Simulation summary

[r2SCAN+rVV10] α-Ge: cell volume per atom = 22.6 Å³/atom; vs expt.: volume 22.64 Å³/atom (298 K, diffraction)
[HSE06@PBE] ZnPbO2 [P4mm]: calculated band gap = 2.94 eV
[r²SCAN] Cd3Se2Te [P3m1]: lowest zone-center optical phonon frequency (negative if imaginary) = 27.45 cm^-1
[r²SCAN] fluorite-type Ga2Pt [Fm-3m]: density of electronic states g(E) within roughly 0.2 eV on either side of the Fermi level = 0.373 states/eV per atom, Fermi-surface average of vF = 10.95 10⁵ m/s
[GGA-PBEsol] trigonal Se [P3_121]: bulk elastic modulus = 29 GPa; vs expt.: bulk modulus 9.1 GPa (hexagonal, 298 K)
[LAK] hexagonal NbMo2N3 [P-6]: cell volume per atom = 11.4 Å³/atom
[rev-vdW-DF2] cubic GeTe [Fm-3m]: lattice parameter a = 5.985 angstrom, density ρ = 6.205 g/cm^3, average nearest-neighbor distance ⟨dNN⟩ = 2.992 angstrom, minimum Ge–neighbor distance d_min = 2.992 angstrom; vs expt.: a = 6.01 Å (β, rock-salt, high-temperature phase, stable above 630-700 K), density 6.14 g/cm³ (halite)
[PBE+D3(BJ)] hexagonal AlB5N6 [P-62m]: lattice parameter a = 4.526 angstrom, lattice parameter c = 6.449 angstrom, density ρ = 2.396 g/cm^3, average nearest-neighbor distance ⟨dNN⟩ = 1.486 angstrom
[GGA-PBEsol] InB2N2P [Imm2]: cell volume per atom = 16.4 Å³/atom
[HSE06@PBE] tetragonal WHfO5 [I4mm]: calculated lowest direct band-gap energy E_dir = 3.297 eV
[GW (G₀W₀@PBE)] Mg3Sb2 [P-3m1]: calculated lowest direct band-gap energy E_dir = 1.688 eV
[GGA-PBEsol] tetragonal ordered In0.5Ga0.25Sc0.25N [I-4], +0.8% biaxial strain in the (100) plane: cell volume per atom = 14.1 Å³/atom
[GW (G₀W₀@PBE)] orthorhombic BC2N [P222_1], at 6 GPa: calculated band gap = 3.56 eV; vs expt.: BC2N (phase not stated) at ambient pressure: band gap 2.0 eV
[MACE-MPA-0 (machine-learned potential)] tetragonal Al2CuNi [P4/mmm], +2% biaxial strain in the (001) plane, other dimensions held (remark: without LO-TO splitting): top zone-centre optical mode = 302 cm^-1
[r²SCAN] monoclinic ordered TiNiGe0.5Si0.5 [P2_1/m], +1% biaxial strain in the (010) plane (remark: doubtful: the average over energy may be far from the value at the Fermi level itself, and can even change the other way): density of electronic states g(E) within roughly 0.4 eV on either side of the Fermi level = 0.486 states/eV per atom
[r²SCAN] HfTiO4 [Pmmm], +6.75% shear strain between [001] and [100]: calculated lowest direct band-gap energy E_dir = 2.250 eV
[GGA-PBE] tetragonal VTaN2 [P4/mmm], at 10 GPa: cell volume per atom = 9.7 Å³/atom
[GGA-PBE] tetragonal HfBa2O4 [I4/mmm]: calculated lowest direct band-gap energy E_dir = 3.711 eV
[r²SCAN] monoclinic Pd3Pt5Si8 [Pm], at 4.5 GPa: density of electronic states g(E) within roughly 0.4 eV on either side of the Fermi level = 0.229 states/eV per atom
[GGA-PBE] tetragonal ZnPdPt3Co3 [P4mm]: density of electronic states g(E) within roughly 0.2 eV on either side of the Fermi level = 0.970 states/eV per atom, spin polarisation in the vicinity of the Fermi level = -63.26 %, largest single-site spin moment (m_max) = 1.932 μB
[HSE06] rhombohedral AlScO3 [R3]: calculated band gap = 6.34 eV
[SevenNet-l3i5 (machine-learned potential)] Pb2Sn2N3F3 [Pmmm] (remark: without LO-TO splitting): top zone-centre optical mode = 804 cm^-1
[CHGNet 0.3.0 (machine-learned potential)] rhombohedral Li2SbNbO6 [R-3]: cell volume per atom = 11.0 Å³/atom
[PBE+D3(BJ)] Mg3CdO4 [Pm-3m], +2% biaxial strain in the (001) plane: calculated lowest direct band-gap energy E_dir = 2.925 eV
[GFN1-xTB (tight binding)] monoclinic ordered Sn0.2Ge0.1Si0.7 [Cm], +2% biaxial strain in the (010) plane: cell volume per atom = 24.3 Å³/atom
[GGA-PBEsol] vacancy-ordered double perovskite Cs2TeCl6 [Fm-3m], -1% uniaxial strain along [110]: static k value = 7.5
[PET-OMat-S (machine-learned potential)] TiSi2O6 [C222]: cell volume per atom = 16.0 Å³/atom
[GGA-PBE] monoclinic SnMgO2 [Cm], on the lattice of MgZnO2: average nearest-neighbor distance ⟨dNN⟩ = 1.990 angstrom, average distance from the Sn site to its 4 nearest neighbors = 2.222 angstrom
[r²SCAN] orthorhombic NbBiPb2O6 [Amm2]: density ρ = 7.937 g/cm^3, average nearest-neighbor distance ⟨dNN⟩ = 2.064 angstrom, lattice parameter a = 8.037 angstrom, b-axis lattice constant = 6.402 angstrom, lattice parameter c = 6.607 angstrom, average distance from the Pb site to its 11 nearest neighbors = 3.087 angstrom
[GGA-PBE] tetragonal Sn2TlLiAs4 [I-4], at 3 GPa: lattice parameter a = 6.023 angstrom, lattice parameter c = 11.80 angstrom, density ρ = 5.805 g/cm^3, average nearest-neighbor distance ⟨dNN⟩ = 2.519 angstrom
[GFN1-xTB (tight binding)] monoclinic ordered W0.5Mo0.5SSe [Pm], -3% biaxial strain in the (001) plane (remark: doubtful: it relaxed to a cell whose proportions differ from the given one's by over 8%): cell volume per atom = 17.1 Å³/atom
[WC] Ca3SiS [P3m1]: cell volume per atom = 27.3 Å³/atom